Computed values

With HSE06, we obtain for Ir9YLa2 (R-3m) a computed E_gap of 0.00 eV.

With HSE06, we obtain for InN (indium mononitride) (F-43m) a computed E_gap of 0.47 eV. As measured, it has a band gap of 0.61 eV (zincblende, direct).

With r2SCAN+rVV10, we obtain for Tl5FrCl6 (C2/m) a computed E_gap of 3.13 eV.

Calculations on KUSiO6H (P21) with HSE06 yield a computed E_gap of 4.21 eV.

With r²SCAN, we obtain for HfSc2Ba3O9 (P-3m1) a computed E_gap of 0.00 eV.

With HSE06, we obtain for AgBaNaH4 (P3m1) a computed E_gap of 3.28 eV.

With r²SCAN, we obtain for Ba2InGe (Amm2) a computed E_gap of 0.00 eV.

With HSE06, we obtain for Ca2ICl3 (C2/m) a computed E_gap of 5.30 eV.

Calculations on Sc4LaSe6 (Cmcm) with HSE06 yield a computed E_gap of 0.00 eV.

With HSE06, we obtain for Tc2LaNaO8 (I-4) a computed E_gap of 1.46 eV.

Calculations on Mn2Pd3Sn (C2/m) with r²SCAN yield a computed E_gap of 0.00 eV.

With r²SCAN, we obtain for V3P (P42/n) a computed E_gap of 0.00 eV.

Calculations on IrLaO4 (P21/c) with HSE06 yield a computed E_gap of 0.00 eV.

With HSE06, we obtain for PuAuBr6 (C2/m) a computed E_gap of 1.03 eV.

Calculations on MnCuTeS (R3m) with HSE06 yield a computed E_gap of 0.00 eV.

Calculations on In2PtBaGe (I4mm) with HSE06 yield a computed E_gap of 0.00 eV.

With HSE06, we obtain for Cs3Rb2TlBr6 (C2/m) a computed E_gap of 4.66 eV.

Calculations on Zr2Te3 (R-3) with HSE06 yield a computed E_gap of 0.00 eV.

Calculations on CaMnNiAs2 (I-4m2) with HSE06 yield a computed E_gap of 0.00 eV.

With HSE06, we obtain for Rb3Nd2TmTe6 (C2/m) (remark: 4f levels left out) a computed E_gap of 1.92 eV.

With r²SCAN, we obtain for AlAsO4 (aluminum orthoarsenate) (Cmmm) a computed E_gap of 2.32 eV.

With HSE06, we obtain for Tl6Te3S (C2/m) a computed E_gap of 0.00 eV.

Calculations on CeHCl5 (C2/c) with r2SCAN+rVV10 yield a computed E_gap of 1.66 eV.

With HSE06, we obtain for BaTeF (C2/m) a computed E_gap of 2.24 eV.

Calculations on Ba2As2S5 (Pca21) with HSE06 yield a computed E_gap of 2.01 eV. As measured, Ba2As2S5 (Pca21) has a band gap of 2.02 eV (powder, diffuse reflectance).

Calculations on BiSr4As2 (I-42d) with HSE06 yield a computed E_gap of 0.00 eV.

With r²SCAN, we obtain for Pd2AgO3 (P-3m1) a computed E_gap of 0.21 eV.

Calculations on Au2PdCa (R-3m) with HSE06 yield a computed E_gap of 0.00 eV.

Calculations on Al3NaRb2F12 (R-3m) with HSE06 yield a computed E_gap of 9.13 eV.

With r2SCAN+rVV10, we obtain for SnNdCsS4 (P21/m) (remark: 4f levels left out) a computed E_gap of 2.43 eV.

Calculations on CuWO3F2 (P21/m) with HSE06 yield a computed E_gap of 4.42 eV.

With HSE06, we obtain for MnZn4S5 (Cm) a computed E_gap of 3.34 eV.